First-principles data

Q: What does LDA give for Au4Zn2Al (I4/mmm)?
A: The density of states within about 0.2 eV of the Fermi energy is 0.293 states/eV per atom.

Q: What does MACE-MPA-0 (machine-learned potential) give for MgGeS3 (C2/c)?
A: The lowest zone-center optical phonon frequency (negative if imaginary) is 64.30 cm^-1.

Task: estimate the HSE06+D3 result for C16H2Br2F10N4 (P-1) (at 2 GPa).
Answer: theoretical E_g^dir 2.760 eV and hole effective mass (harmonic mean over directions) 2.327 m₀

Task: estimate the EAM (force field) result for CoCu4 (P4_2/m).
Answer: B_0 132 GPa

Task: estimate the r2SCAN-L result for Sc4Pd5In (P4/mmm) (remark: doubtful: it includes the strain energy of another functional's geometry).
Answer: heat of formation -0.8 eV atom⁻¹

Task: estimate the HSE06 result for anhydrous copper nitroprusside (FeCuC5N6O) (+1.6% biaxial strain in the (110) plane, other dimensions held).
Answer: theoretical energy band gap 3.9 eV

Q: What does LAK give for fluorite-type platinum dialuminide?
A: The average volume per atom is 17 Å^3/atom.
Measurements on it find a volume of 17.20 Å³/atom (diffraction).

Q: What does MACE-MPA-0 (machine-learned potential) give for Ba2CoCuN (P4/mmm)?
A: The B_0 is 46 GPa.

Q: What does LAK give for cubic tantalum monocarbide (-3.6% biaxial strain in the (111) plane, other dimensions held)?
A: The density of states within about 0.2 eV of the Fermi energy is 0.270 states/eV per atom, the average Fermi velocity is 10.90 10⁵ m/s, the E_strain is 80.24 meV per atom and the average in-plane stress (σ_xx + σ_yy)/2 (tensile > 0) is -33.83 GPa.

Q: What does rVV10 give for AtIBr2 (Cmc2_1) (at 2 GPa)?
A: The length of lattice vector a is 6.960 Å, the lattice constant b is 9.101 Å, the cell length c is 8.864 Å, the density is 5.876 g cm⁻³, the ⟨d_NN⟩ is 2.862 Å and the minimum first-shell coordination distance d_min of At is 2.759 Å.

Task: estimate the HSE06 result for BeZnSe2 (Cm) (-0.8% uniaxial strain along [010]).
Answer: length of lattice vector a 12.67 Å, lattice constant b 3.784 Å, cell length c 6.696 Å, density 4.870 g cm⁻³, ⟨d_NN⟩ 2.287 Å and minimum first-shell coordination distance d_min of Be 2.220 Å

Q: What does PBEsol give for ScCrO4 (Cmcm) (remark: doubtful: differences from other cells or methods may come from unequal k-meshes, smearings or other settings)?
A: The largest local magnetic moment (spin contribution) is 0.704 μ_B.

Task: estimate the PBEsol result for RbUO3Cl (P2_1/m) (+3% uniaxial strain along [100]).
Answer: E_strain 2.385 meV per atom and longitudinal stress in uniaxial tension (+) or compression (−) 1.193 GPa

Q: What does LDA give for KRuAlH6 (P312) (remark: doubtful: it includes the strain energy of another functional's geometry)?
A: The heat of formation is -0.4 eV atom⁻¹.

Task: estimate the MACE-MPA-0 (machine-learned potential) result for Tl4MoS4 (P-43m).
Answer: average volume per atom 29 Å^3/atom

Task: estimate the HSE06 result for Ga4Al3In3P4Sb6 (Cm) (at 6 GPa).
Answer: theoretical energy band gap 0.8 eV

Q: What does PBEsol give for BaSrRhSi (R3m)?
A: The density of states within about 0.2 eV of the Fermi energy is 1.004 states/eV per atom.

Q: What does mTASK give for K2NiF4-type strontium orthostannate (I4/mmm) (-3% uniaxial strain along [110], other dimensions held)?
A: The theoretical E_g^dir is 5.439 eV.
Measurements on unstrained Sr2SnO4 (Cmce) find an optical gap of 4.6 eV (roughly, at an unstated temperature, by optical absorption).

Q: What does PBE0-1/3 give for orthorhombic antimony triselenide?
A: The strong optical absorption onset E_onset at 10 μm⁻¹ is 2.718 eV, the 589 nm reflectivity is 35.79 %, the optical constant n at 589 nm is 3.978, the k (589 nm) is 0.000, the optical constant n at 193 nm is 1.360 and the k (193 nm) is 2.651.
Experimentally, it has a refractive index of 5.132 (at 633 nm, crystalline state, ellipsometry).

Task: estimate the MS2 result for OsTlBr6 (R-3m).
Answer: theoretical energy band gap 0.7 eV

Q: What does r2SCAN give for SnGe3Si10 (R3m) (+2% biaxial strain in the (0001) plane)?
A: The E_strain is 10.17 meV per atom and the average in-plane stress (σ_xx + σ_yy)/2 (tensile > 0) is 3.734 GPa.

Q: What does GW (G0W0@HSE06) give for ordered Ga0.25Al0.75P (Amm2)?
A: The theoretical E_g^dir is 2.604 eV.

Q: What does PBEsol give for Pt8Ag (I4/mmm)?
A: The density is 20.34 g cm⁻³, the ⟨d_NN⟩ is 2.770 Å, the length of lattice vector a is 8.320 Å, the cell length c is 3.937 Å and the average distance from the Pt site to its first coordination shell is 2.918 Å.

Q: What does AM05 give for Cu2C2N2TeSe (P3m1)?
A: The theoretical E_g^dir is 1.498 eV.

Task: estimate the HISS result for Nb2Mo5 (C2/m).
Answer: theoretical energy band gap 0.0 eV

Q: What does r2SCAN give for Sc2BiSbO6 (R3)?
A: The density is 5.921 g cm⁻³, the length of lattice vector a is 5.832 Å and the ⟨d_NN⟩ (Sc site, 6-fold coordination) is 2.136 Å.

Task: estimate the HSE06 result for AlGaO3 (C2/c) (-1.6% biaxial strain in the (001) plane).
Answer: theoretical energy band gap 5.0 eV
In the lab, AlGaO3 (alloy, R-3c) shows a band gap of 6.45 eV (film, XPS energy-loss onset).

Q: What does r2SCAN give for Rb2TeCl4Br2 (I4/mmm)?
A: The average electron effective mass is 0.53 m₀.

Task: estimate the LC-ωPBE result for SrBPO5 (strontium borophosphate) (P3_221) (on the lattice of BaBPO5).
Answer: strong optical absorption onset E_onset at 10 μm⁻¹ 14.30 eV, 589 nm reflectivity 3.389 %, optical constant n at 589 nm 1.451, k (589 nm) 0.000, optical constant n at 193 nm 1.488 and k (193 nm) 0.000

Task: estimate the LDA result for Ge5CdSe4Te2 (Pmm2).
Answer: density of states within about 0.4 eV of the Fermi energy 0.376 states/eV per atom

Q: What does HSE06 give for Ba2Au2Te2Se (C2/m) (on the lattice of Ba2Ag2Te2Se)?
A: The theoretical energy band gap is 1.4 eV.

Task: estimate the HSE06 result for Sr3TiGeO7 (I4mm).
Answer: heat of formation -2.8 eV atom⁻¹